bismuth telluride iodide, 2D slab, ε_biax = -0.75% in plane by PET-OMAD-S (machine-learned potential) (remark: without LO-TO splitting) => highest optical phonon frequency at Γ 152 cm⁻¹
3C-SiC (F-43m), +1% biaxial strain in the (001) plane, other dimensions held by PBE (remark: without LO-TO splitting) => highest optical phonon frequency at Γ 758 cm⁻¹; vs experiment: unstrained SiC (3C (zinc blende), F-43m): highest zone-centre phonon 797.5 cm⁻¹ (292 K, FTIR reflectance)
palladium silicide (No. 225) by MACE-MPA-0 (machine-learned potential) (remark: without LO-TO splitting) => highest optical phonon frequency at Γ 293 cm⁻¹
SiO2 (P6422), -0.8% biaxial strain in the (0001) plane by PET-MAD-S 1.6 (machine-learned potential) (remark: without LO-TO splitting) => highest optical phonon frequency at Γ 1161 cm⁻¹; vs experiment: unstrained SiO2 (P42/mnm): highest zone-centre phonon 966.2 cm⁻¹ (Raman)
InGaSb2 (P3m1) by PBEsol (remark: without LO-TO splitting) => highest optical phonon frequency at Γ 207 cm⁻¹
cubic perovskite SrNbO3 (Pm-3m) by PET-MAD-S 1.6 (machine-learned potential) (remark: without LO-TO splitting) => highest optical phonon frequency at Γ 639 cm⁻¹
BiAgO2 (No. 166) by r2SCAN (remark: without LO-TO splitting) => highest optical phonon frequency at Γ 554 cm⁻¹
B2PN, sheet, +3% biaxial strain in its plane by MACE-MPA-0 (machine-learned potential) (remark: doubtful: it relaxed to a cell whose proportions differ from the given one's by over 8%; without LO-TO splitting) => highest optical phonon frequency at Γ 884 cm⁻¹